{"formula": "GeSi2", "sg": "No. 164", "xc": "PBE", "calculated band gap [eV]": 0.58}
{"formula": "TaReS4", "sg": "P-6m2", "case": "at 2 GPa", "xc": "r2SCAN", "calculated band gap [eV]": 0.00}
{"formula": "CuSe", "sg": "No. 63", "case": "ε_biax = -0.8% in the (001) plane", "xc": "vdW-DF-C09", "calculated band gap [eV]": 0.00}
{"formula": "AgLiTa2O6", "sg": "No. 146", "xc": "HSE06@PBE", "calculated band gap [eV]": 4.17}
{"formula": "delafossite PdCoO2", "sg": "R-3m", "case": "-1.2% uniaxial strain along [11-20]", "xc": "PBE", "calculated band gap [eV]": 0.00, "lab value": "unstrained PdCoO2 (R-3m): band gap 0 eV (a metal, no gap)"}
{"formula": "Sn2GeSiO8", "sg": "No. 65", "case": "-0.75% uniaxial deformation along [010]", "xc": "HSE06@PBE", "calculated band gap [eV]": 3.33}
{"formula": "ZrPd", "sg": "No. 221", "case": "in the unit cell of TiPd", "xc": "SCAN", "calculated band gap [eV]": 0.00}
{"formula": "Mn4O5", "sg": "No. 63", "xc": "PBE", "remark": "not the ground state", "calculated band gap [eV]": 0.00}